Computed values

K2LiVS4 (space group Fddd) (under biaxial strain of -2% in the (001) plane) was studied in r2SCAN+rVV10, where its computed band gap equals 1.69 eV.
ordered Si0.5Ge2.5N4 (space group Pm) was studied in PBEsol, where its computed band gap equals 2.51 eV.
TiTaCo6 (space group P4/mmm) (+3.6% uniaxial strain along [100]) was studied in RPBE, where its computed band gap equals 0.00 eV.
ordered Ga0.5Al0.5As (space group P3m1) was studied in GW (G₀W₀@PBE), where its computed band gap equals 1.49 eV.
Within HSE06@PBE, monoclinic zirconium(IV) oxide (space group P21/c) (under biaxial strain of +1.5% in the (001) plane) is found to have a computed band gap of 5.51 eV. As measured, unstrained ZrO2 (P21/c) has a band gap of 5.5 eV.
Within PBE, CeLaRu4 (space group F-43m) is found to have a computed band gap of 0.00 eV.
Within TPSS, Hf2ZrMoO8 (space group Amm2) is found to have a computed band gap of 0.99 eV.
Within LDA, PtGe3Se3Te (space group P4/mmm) (+2% [110] uniaxial strain, lateral dimensions fixed) is found to have a computed band gap of 0.00 eV.
Sr2HfPbO6 (space group P4/m) was studied in PBEsol, where its computed band gap equals 1.30 eV.
Within HSE06@PBE, W3MoO12 (space group P4/mmm) (+1% biaxial strain in the (110) plane) is found to have a computed band gap of 1.80 eV.
Cs2RbInF6 (space group Fm-3m) was studied in LDA, where its computed band gap equals 5.46 eV.
Within GW (G₀W₀@PBEsol), ReO3-type tungstia (under biaxial strain of +2% in the (001) plane) is found to have a computed band gap of 0.88 eV. Experimentally, unstrained WO3 (monoclinic, P21/c) has a band gap of 2.8 eV.